First-principles data

[PBE+U] Sr4Mn6SO16 in #42: largest spin moment on one atom = 3.710 μB
[PBE] MnS in #166: largest spin moment on one atom = 4.086 μB [experiment: MnS (Fm-3m): ordered moment 4.54 μB (for Mn, at 4.2 K, by neutron diffraction)]
[PBEsol] alpha-NaMnO2 in C2/m: mean electron effective mass = 2.77 electron masses
[HSE03] skippenite (Bi2Se2Te) in #166: calculated band gap = 0.9 eV [experiment: Bi2Se2Te (alloy, R-3m): band gap 0.25 eV (ARPES at 10-80 K)]
[PET-OMAD-S (machine-learned potential)] 2H-CuGaO2, -1.5% (0001) biaxial strain, out-of-plane dimension fixed (remark: without LO-TO splitting): highest zone-center phonon frequency = 766 cm⁻¹ [experiment: unstrained CuGaO2 (rhombohedral delafossite, R-3m): highest zone-centre phonon 729 cm⁻¹ (Raman spectroscopy)]
[PET-MAD-S 1.6+D3(BJ) (machine-learned potential)] ordered WS1.25Se0.75 in #8, ordering with Cm symmetry, 40% of pairs unlike: energy relative to the Cm order with 35% unlike pairs = -1.777 meV/atom
[LDA] K2Se3 in #36: volume = 27 Å³ per atom [experiment: volume 30.89 Å³/atom (diffraction)]
[HSE06] InAl2P3 in #156: calculated smallest direct gap = 2.539 eV
[PBE] Mn4O5 in #63 (remark: not the ground state): density = 5.319 g/cm³, mean distance to the nearest neighbour = 2.013 Å, lattice constant a = 2.990 Å, lattice constant b = 9.948 Å, lattice constant c = 12.58 Å, mean distance from the Mn site to its first shell of neighbours = 2.127 Å
[PBEsol] ordered Sn0.5Ge0.125Si0.375 in #25, +2.4% (010) biaxial strain, out-of-plane dimension fixed: energy relative to the unstrained cell = 12.85 meV/atom, mean in-plane stress, positive in tension = 2.984 GPa
[GW (G₀W₀@PBE)] cubic perovskite NaMgF3: calculated band gap = 10.4 eV
[PBE0@PBE] ordered Sn0.25Ge0.25Si0.5O2 in #44, pressurized to 5 GPa: calculated smallest direct gap = 5.521 eV
[PBEsol] Pb4GeSeTe4 in #160, (0001) in-plane biaxial strain of +0.8%: volume = 31 Å³ per atom
[PBEsol] Nb4AlC3 in P63/mmc, at 4 GPa: volume = 12 Å³ per atom
[PBE] Pd3Ru2PtSi3 in #38, (001) in-plane biaxial strain of -1%: density of states within about 0.2 eV of the Fermi level = 0.576 states/eV per atom, energy relative to the unstrained cell = 1.623 meV/atom, mean in-plane stress, positive in tension = -1.754 GPa
[rev-vdW-DF2] RbZn4As3 in #123, uniaxially strained by -1.6% along [110]: energy relative to the unstrained cell = 0.030 meV/atom, uniaxial stress, positive in tension = -0.627 GPa
[PBE] ordered Hf0.875Zr0.125C in #12, pressurized to 2.5 GPa: volume = 13 Å³ per atom
[PBEsol] CuCoPtNi in #47: density of states within about 0.2 eV of the Fermi level = 1.385 states/eV per atom, spin polarisation near the Fermi level = -64.67 %, largest spin moment on one atom = 1.769 μB
[PBEsol] SnZnO2 in #12: density of states within about 0.2 eV of the Fermi level = 0.128 states/eV per atom
[PBEsol+SOC] GeSc2SeTe3 in #44, (001) in-plane biaxial strain of -3.6% (remark: doubtful: the gap is so narrow that the bands may be crossed or inverted): calculated smallest direct gap = 0.103 eV
[PBEsol] LiPt in #187: lattice constant a = 2.714 Å, density = 12.47 g/cm³, mean distance to the nearest neighbour = 2.626 Å [experiment: a = 2.728, c = 4.226 Å (diffraction)]
[PET-OMat-S (machine-learned potential)] Y2O3 in #167, -2.4% (11-20) biaxial strain, out-of-plane dimension fixed: energy relative to the unstrained cell = 16.70 meV/atom, mean in-plane stress, positive in tension = -7.946 GPa
[MACE-MPA-0 (machine-learned potential)] MnRuNiGe in #216: shear modulus (Hill average) = 42.91 GPa, Young's modulus (Hill average) = 120.2 GPa, elastic constant C11 = 224.0 GPa, elastic constant C12 = 192.2 GPa, elastic constant C44 = 81.32 GPa, Poisson's ratio (Hill average) = 0.401
[PBE] Cs4SnS4 in #215: shear modulus (Hill average) = 4.84 GPa, Young's modulus (Hill average) = 12.67 GPa, elastic constant C11 = 19.24 GPa, elastic constant C12 = 6.90 GPa, elastic constant C44 = 4.11 GPa